Calculated properties

r2SCAN gives orthorhombic BaNi₅P₃ in No. 63 a unscreened plasma energy of free electrons of 2.62 eV, a least unscreened plasma energy over polarisations of 2.06 eV, a lowest plasmon of 22.35 eV, a plasmonic quality −ε1/ε2 at 633 nm of 0.09, a sunlight absorbed by an opaque piece of 45 % and a daylight through a 10 nm film of 31 %. r²SCAN+rVV10 predicts that Hg2IBr3 in Pmm2 has a calculated least direct gap with spin-orbit coupling of 1.13 eV. r2SCAN predicts that monoclinic Ca₂YTaO₆ in No. 14 has a mean Bader basin volume (Ca) of 11.9 Å³, a mean Bader basin volume (Y) of 12.1 Å³, a mean Bader basin volume (Ta) of 8.9 Å³ and a mean Bader basin volume (O) of 14.3 Å³. r2SCAN predicts that tetragonal Sc₄Ni₃Ru in No. 123 has an interband ε2 (3 eV) of 13 and an interband ε2 (5 eV) of 12. r2SCAN gives YIn(AsO4)2 in I-4m2 an electron mass (in the ab plane) of 0.39 m_e and an electron mass (along c) of 0.36 m_e. r2SCAN gives monoclinic ScRhAu₄ in No. 12 a unscreened plasma energy of free electrons of 4.08 eV, a least unscreened plasma energy over polarisations of 3.89 eV, a sunlight absorbed by an opaque piece of 41 %, a daylight through a 10 nm film of 24 %, a width of hyperbolic range of 0.00 eV and a mean interband ε2 from 800 to 2500 nm of 43. r2SCAN predicts that orthorhombic HoPt in No. 62 has a plasma frequency of 4.05 eV, a rms Fermi velocity of 5.11 ×10⁵ m/s, a resistivity times mean free path of 16.2 ×10⁻¹⁶ Ω m², a lowest plasma frequency of 3.35 eV, a highest plasma frequency of 4.51 eV and a resistivity times mean free path along best axis of 13.2 ×10⁻¹⁶ Ω m². r2SCAN gives tetragonal BaCo₂P₂ in No. 139 a shear modulus of 54.2 GPa, a Young's modulus of 135 GPa, a Poisson ratio of 0.25, a density of 5.90 g/cm³, a hydrostatic bulk modulus of 89.3 GPa and a universal anisotropy index of 0.38. r2SCAN gives orthorhombic Hf₆MnFe₅ in No. 71 a volume of 15.3 Å³ per atom. r2SCAN gives orthorhombic BaNi₅Si₃ in No. 63 an interband ε2 (3 eV) of 8.2 and an interband ε2 (5 eV) of 6.3. r2SCAN predicts that ABW-type CsAlSiO₄ has a gap slope with pressure of 143 meV/GPa, a calculated gap slope with log volume of -6.98 eV, a calculated least direct gap slope with log volume of -6.98 eV and a hydrostatic bulk modulus of 48.7 GPa. In the lab, CsAlSiO4 (Pna21) shows a bulk modulus of 42 GPa (293 K, synchrotron powder diffraction to 10 GPa). r2SCAN predicts that La2Pd4In5 in Fmmm has an electrons per atom (filled shells, La 5d) of 2.0, a band centre from the Fermi level (filled shells, La 5d) of -2.03 eV, an electrons per atom (filled shells, La 4f) of 0.1, a band centre from the Fermi level (filled shells, La 4f) of -1.69 eV, an electrons per atom (filled shells, Pd 4d) of 9.3 and a band centre from the Fermi level (filled shells, Pd 4d) of -3.01 eV. r2SCAN predicts that L21 Ni₂CuSb has a plasma frequency of 6.67 eV, a rms Fermi velocity of 6.91 ×10⁵ m/s and a resistivity times mean free path of 7.63 ×10⁻¹⁶ Ω m². r²SCAN+rVV10 gives RbAuPaTe3 in Cmcm a largest spin moment within a sphere of 1.08 μB and a best other order less best altermagnet of -3.3 meV per magnetic atom. r2SCAN predicts that monoclinic Li₅USe₅ in No. 12 has an energy above hull of 38 meV/atom, a cohesive energy of 3.75 eV/atom, a density of 4.36 g/cm³ and a formation energy with spin-orbit coupling of -1.400 eV/atom. r2SCAN gives K2CAsPO7 in P21/m a nearest neighbours (C–O) of 1.23 Å, a nearest neighbours (P–O) of 1.49 Å, a nearest neighbours (As–O) of 1.82 Å and a nearest neighbours (K–O) of 2.62 Å.